Calculated properties

Within GGA-PBEsol, rock salt ScSb (No. 225) (under an applied pressure of 1.5 GPa) is found to have a N(E) within ~0.2 eV of EF of 0.187 states/eV per atom, a Fermi-surface average of vF of 6.997 10⁵ m/s, a polycrystalline shear modulus in the Voigt-Reuss-Hill approximation of 38.67 GPa, an isotropic Young's modulus in the Voigt–Reuss–Hill (VRH) scheme of 99.56 GPa, an elastic constant C11 of 184.3 GPa and an elastic constant C12 of 24.81 GPa.
Within HSE06@PBE, K2SnF6 (No. 225) is found to have a calculated band-gap energy of 7.93 eV.
CaSiO3 (R-3c) was studied in GGA-PBEsol, where its polycrystalline shear modulus in the Voigt-Reuss-Hill approximation equals 35.03 GPa, its isotropic Young's modulus in the Voigt–Reuss–Hill (VRH) scheme equals 91.24 GPa, its elastic constant C11 equals 168.8 GPa, its elastic constant C12 equals 65.80 GPa and its elastic constant C13 equals 47.28 GPa.
Within PET-OMat-S+D3(BJ) (machine-learned potential), GaAlSb2 (P-4m2) (+2.25% biaxial strain in the (001) plane) is found to have an E(ε) − E(0) of 6.865 meV atom⁻¹ and an average in-plane normal stress (+ tensile, − compressive) of 1.675 GPa.
Within GGA-PBE, Li2CN2 (No. 139) (uniaxial strain ε = +2% along [001]) is found to have an electron effective mass m* of 0.74 m_e.
Within GGA-PBE, Sr3Ca (No. 221) is found to have an alloy formation energy referenced to the Fm-3m phases of calcium and strontium of 12.60 meV atom⁻¹.
Within r²SCAN, SiSn (No. 187) ((0001) biaxial strain, ε = -2.4%) is found to have a relative change in the (0001) interplanar spacing of 0.815 %.
tetragonal LaC2 (I4/mmm) was studied in LDA, where its V/N equals 16.1 Å3/atom. Experimentally, LaC2 (I4/mmm) has a volume of 16.95 Å³/atom (diffraction).
Within GGA-PBEsol, NiAs-type NiBi (No. 194) is found to have an incompressibility of 106 GPa.
Within GGA-PBEsol, cubic ZnIn2S4 (Fd-3m) is found to have an electron effective mass m* of 0.12 m_e.
Within r²SCAN, RbLiI2 (No. 123) is found to have a directionally averaged hole effective mass (harmonic mean) of 0.942 m_e.
B2 CoAl (No. 221) was studied in GGA-PBEsol, where its lattice parameter a equals 2.823 angstrom, its crystal density equals 6.345 g/cm³, its average nearest-neighbour interatomic distance equals 2.444 angstrom and its average distance d_avg from Co to the 8 nearest atoms equals 2.444 angstrom. In experiments on it, a = 2.854 Å (β) and the density is 6.14 g/cm³ (B2, from lattice parameters).
B1 NaF ((001) biaxial strain, ε = -0.5%) was studied in GGA-PBEsol, where its calculated lowest direct bandgap equals 6.157 eV. As measured, unstrained NaF (NaCl structure, Fm-3m) has a band gap of 11.6 eV.
CaCdC2O6 (No. 148) was studied in r²SCAN, where its electron effective mass m* equals 0.82 m_e.
Within PET-OMAD-S (machine-learned potential), zinc-blende AlAs (F-43m) (-1.2% uniaxial strain along [110]) is found to have a mean phonon thermal conductivity κph at a temperature of 300 K of 63.90 W/(m K) and a mean phonon thermal conductivity κph at 300 K, excluding phonon-isotope scattering of 63.90 W/(m K). When unstrained AlAs (F-43m) is measured, the thermal conductivity is 91 W/(m K) (300 K, handbook value).
D022 TaAl3 was studied in GGA-PBEsol, where its crystal density equals 6.971 g/cm³, its average nearest-neighbour interatomic distance equals 2.709 angstrom and its average distance d_avg from Ta to the 12 nearest atoms equals 2.810 angstrom. In experiments on it, the density is 7.02 g/cm³ (given as specific gravity).
Within LAK, AlRh (No. 166) is found to have a N(E) within ~0.4 eV of EF of 0.294 states/eV per atom.
wurtzite ZnO (No. 186) ((0001) biaxial strain, ε = +1.6%) was studied in GLLB-SC, where its electron effective mass m* equals 0.23 m_e. Experiment gives unstrained ZnO (P63mc) an electron mass of 0.3 m_e.
Within GGA-PBEsol, ScInN2 (P3m1) (+3.6% biaxial strain in the (0001) plane) is found to have a polycrystalline shear modulus in the Voigt-Reuss-Hill approximation of 55.49 GPa, an isotropic Young's modulus in the Voigt–Reuss–Hill (VRH) scheme of 149.2 GPa, an elastic constant C11 of 255.3 GPa, an elastic constant C12 of 192.2 GPa and an elastic constant C13 of 111.1 GPa.
Within GGA-PBEsol, rock salt SrTe (ε_biax = +2.4% in the (110) plane, all other strains zero) is found to have a calculated lowest direct bandgap of 2.279 eV. Experiment gives unstrained SrTe (Fm-3m) a smallest direct gap of 3.6 eV (optical spectroscopy).
Within PBEsol+D3(BJ)+SOC, rock salt CaTe (No. 225) (under an applied pressure of 6 GPa) is found to have a V/N of 26.7 Å3/atom. When CaTe (Fm-3m) at ambient pressure is measured, the volume is 31.93 Å³/atom (diffraction).
W3Re2 (No. 166) was studied in SevenNet-l3i5 (machine-learned potential), where its V/N equals 15.7 Å3/atom.
rock salt PbSe was studied in GGA-PBEsol (remark: without LO-TO splitting), where its highest Γ-point phonon frequency equals 50 cm-1. When it is measured, the zone-centre TO phonon is 44 cm⁻¹ (300 K).
Within SevenNet-0 (machine-learned potential), BeZnS2 (No. 156) (uniaxial strain ε = -2% along [0001]) is found to have a V/N of 17.2 Å3/atom.